Calculated properties

Ga1 In3 Sb4 in Pm-3m
functional: SevenNet-0 (machine-learned potential)
cell volume per atom: 27.9 Å^3/atom

TaVCr4Mo2 in P-4m2
functional: r2SCAN
cell volume per atom: 13.5 Å^3/atom

Co2Si in Pnma
functional: SevenNet-l3i5 (machine-learned potential)
cell volume per atom: 10.7 Å^3/atom
expt.: volume 10.89 Å³/atom (diffraction)

C1 O2 Zr6 in P-31m
functional: SevenNet-0 (machine-learned potential)
cell volume per atom: 16.6 Å^3/atom